{"compound": "wurtzite GaP", "space_group": "P6₃mc", "system": "-0.5% uniaxial deformation along [112̄0]", "method": "GW (G0W0 from PBE)", "calculated minimum direct energy gap [eV]": 2.170, "experimental value": "GaP (P63mc): band gap = 2.19 eV (nanostructure, film, 10 K, photoluminescence excitation)"}
{"compound": "Ba3HfZr2O9", "space_group": "P4/mmm", "method": "DFT (PBE)", "calculated minimum direct energy gap [eV]": 3.453}
{"compound": "LiAg2Sn", "space_group": "P42/mmc", "method": "MACE-MPA-0 (machine-learned potential)", "Hill shear modulus [GPa]": 13.95, "VRH Young's modulus [GPa]": 38.47, "maximum zone-centre phonon frequency ω_max of the modelled cell [cm^-1]": 348.8, "energy per atom referenced to the Fm3̄m atomic arrangement [meV/atom]": 84.51, "Poisson's ratio from the Hill-averaged bulk and shear moduli": 0.379}
{"compound": "monoclinic Na₂CO₃", "method": "RPBE", "electron effective mass m* [m_e]": 0.63}